DFT results

* tetragonal AlTi8 [I4/mmm, #139], tantalum replacing titanium (Ta_Ti) (next to 2 Al and 10 Ti), 1-in-24 replacement: SOGGA density of states within about 0.4 eV of the Fermi level 1.348 states/eV per atom
* trigonal AsIn3N2 [P3m1, #156], germanium replacing arsenic (Ge_As) (site 2 of 2), 1-in-6 replacement: r2SCAN (remark: doubtful: the moment doesn't fit the electron count, so bands are partly filled on this k-mesh) net spin moment of the cell 0.748 μB, largest spin moment on one atom 0.089 μB
* Mn4PAs3 [Pm]: HSE12s net moment 1.7 μB per atom
* Hf2GeSiO8 [Cmm2], In substituting for Si, 1 in 4: optB88-vdW (remark: doubtful: it includes the strain energy of another functional's geometry) substitution energy 4.5 eV
* trigonal CoPd [P-3m1, #164]: WC net moment 1.0 μB per atom [experiment: CoPd (alloy, Fm-3m): saturation moment per atom = 1.165 μB (magnetic induction)]
* tetragonal SiTaZr(100) surface [P4/nmm, #129], thickness t = 3.8 Å: vdW-DF3-opt2 density of states within about 0.2 eV of the Fermi level 1.178 states/eV per atom
* trigonal CoLaO6Po(11-20) surface [P312, #149], thickness t = 5.2 Å: HSE06 largest spin moment on one atom 1.405 μB
* orthorhombic AgAuBr4Cu4I4 [Imm2, #44]: PET-OMat-S (machine-learned potential) bulk modulus 21 GPa
* monoclinic AgInO8Se2 [C2/m, #12], fluorine replacing oxygen (F_O) (site 2 of 3), 1-in-32 replacement: RS-DDH computed gap between filled and empty levels 2.866 eV, net spin moment of the cell 1 μB, largest spin moment on one atom 0.476 μB
* monoclinic Pb7S2Se2Te3 [C2/m, #12], neutral interstitial lithium atom (Li_i), 42-site supercell: N12 (remark: doubtful) net spin moment of the cell 0.198 μB, largest spin moment on one atom 0.009 μB
* Ba2Pt3PdGa4 [C222], Sn substituting for Ga (site 3 of 3), 1 in 12: optB88-vdW density of states within about 0.4 eV of the Fermi level 0.544 states/eV per atom
* AuCu3 [P63/mmc]: r²SCAN+SOC density of states within about 0.4 eV of the Fermi level 0.311 states/eV per atom
* trigonal Hf2SSe7Ta2 [P3m1, #156], neutral selenium vacancy (V_Se) (site 4 of 7), 36-site supercell: HSE06+D3(BJ) (remark: doubtful: the cell's symmetry or starting geometry may have kept it from a lower structure) density of states within about 0.4 eV of the Fermi level 0.420 states/eV per atom
* palmierite-type Ba3O8V2, hydrogen replacing oxygen (H_O) (5-fold site), 1-in-16 replacement: AM05 (remark: doubtful: it includes the strain energy of another functional's geometry) substitution energy 5.1 eV
* orthorhombic CuNiSn2 [Pmma, #51], neutral copper vacancy (V_Cu), vs. pure elements, 32 atoms/cell: rev-vdW-DF2 (remark: doubtful: it includes the strain energy of another functional's geometry) defect formation energy 0.7 eV
* rhombohedral As5GaIn7Sb3 [R3m, #160], neutral gallium-on-indium antisite defect (Ga_In) (site 1 of 7), 48-site supercell: HSE06 computed gap between filled and empty levels 0.061 eV
* tetragonal AgO4S(100) surface [I-4, #82], thickness t = 5.9 Å: MS-PBEl density of states within about 0.2 eV of the Fermi level 0.652 states/eV per atom
* orthorhombic C5Ta3W2(010) surface [Immm, #71], thickness t = 8.8 Å: rev-vdW-DF2 (remark: doubtful: it includes the strain energy of another functional's geometry) surface energy 1.8 J/m²
* tetragonal Ir2LaTi2 [I4/mmm, #139], neutral iridium vacancy (V_Ir), vs. pure elements, 25 atoms/cell: BEEF-vdW (remark: doubtful: it includes the strain energy of another functional's geometry) defect formation energy 3.8 eV
* Ag3Mg, slab cut parallel to the (0001) plane, about 7 Å thick, with zinc in place of the outermost silver: HISS work function 4.3 eV
* trigonal C2Ge5Si5 [P3m1, #156], neutral silicon vacancy (V_Si) (next to 4 Si), vs. pure elements, 36 atoms/cell: HSE06 (remark: doubtful: it includes the strain energy of another functional's geometry) defect formation energy 3.0 eV
* tetragonal MnPbSc [P4/nmm, #129]: HSE06 net moment 1.3 μB per atom
* LaPdP [P63/mmc], (11-20) surface, 4.2 Å film: HISS electron affinity 2.6 eV
* monoclinic Co2NiSi2Ti [P21/m, #11], neutral nickel vacancy (V_Ni), 24-site supercell: r2SCAN mean outward shift of the defect site's first shell of neighbours -0.088 Å, largest shift of a host atom 0.154 Å
* tetragonal AsMnRu2 [P4/mmm, #123], neutral arsenic-on-ruthenium antisite defect (As_Ru), 32-site supercell: r²SCAN+rVV10 density of states within about 0.4 eV of the Fermi level 0.534 states/eV per atom, spin polarisation near the Fermi level 54.93 %, net spin moment of the cell 30.88 μB, largest spin moment on one atom 3.676 μB
* orthorhombic PS4Sc5 [Immm, #71]: HISS density of states within about 0.2 eV of the Fermi level 0.379 states/eV per atom
* tetragonal IrN2Sr2(001) surface [I4/mmm, #139], thickness t = 12.4 Å: HSEsol (remark: doubtful: it includes the strain energy of another functional's geometry) surface energy 0.8 J/m²
* stannite-type Cu2GeHgS4, tantalum replacing germanium (Ta_Ge), 1-in-4 replacement: LDA (remark: doubtful) net spin moment of the cell 0.322 μB, largest spin moment on one atom 0.114 μB
* rhombohedral AlInO3(11-20) surface [R3c, #161], thickness t = 5.1 Å: PBEsol surface energy 1.3 J/m²
* trigonal V5W4 [P-3m1, #164], molybdenum replacing tungsten (Mo_W) (next to 8 V), 1-in-16 replacement: r2SCAN density of states within about 0.4 eV of the Fermi level 0.960 states/eV per atom
* tetragonal GaRuSr [P4/nmm, #129]: PBEsol volume 23 Å³ per atom
* tetragonal MgNiP(100) surface [P4/nmm, #129], thickness t = 11.3 Å: SCAN+rVV10 (remark: doubtful: it includes the strain energy of another functional's geometry) surface energy 1.3 J/m²